First-principles data

NiSnSb2 (R3m, no. 160)
functional: PET-OMat-S (machine-learned potential)
single-crystal elastic constant C44: 6.16 GPa
Hill-averaged Poisson ratio: 0.419
polycrystalline P-wave velocity: 3.218 km/s
shear sound speed (polycrystalline): 1.202 km/s
elastic Debye temperature θ_D: 132.5 K

Cs2PtBr6, (110) slab, thickness of about 8 Å, with substitution of the outermost Br by H
functional: hybrid DFT (HSE06)
E_vac − E_CBM: 2.61 eV

Al3GaO6 (Cm), neutral O vacancy (site 2 of 6), 40-atom cell, from the pure elements
functional: DFT-PBEsol
remark: doubtful: it includes the strain energy of another functional's geometry
defect formation energy: 6.29 eV

Sb2Se3 (Pnma, no. 62), two-dimensional (2D) nanosheet, number of layers: 1
functional: r2SCAN+D3(BJ)
VBM depth below vacuum: 5.34 eV
measured: Sb2Se3 (orthorhombic, Pbnm setting, Pnma): ionisation energy 5.13 eV ((100) face, XPS valence band edge and secondary electron cut-off)

GeSi11 (Cm)
functional: HSE03
computed width of the largest electronic gap close to E_F: 0.892 eV
computed gap between the highest occupied and lowest unoccupied levels: 0.892 eV

InGa3As4 (Cm, no. 8), (010) slab, 6.2 Å slab
functional: DFT-PBEsol
E_vac − E_CBM: 4.31 eV

Sr2ZrSnO6 (Fm-3m)
functional: rigid-ion Morse (force field)
cell volume per atom: 13.9 Å3/atom

L10 NiFe (P4/mmm, no. 123), (110) slab, 5.2 Å slab
functional: DFT (r2SCAN)
E_vac − E_F: 4.66 eV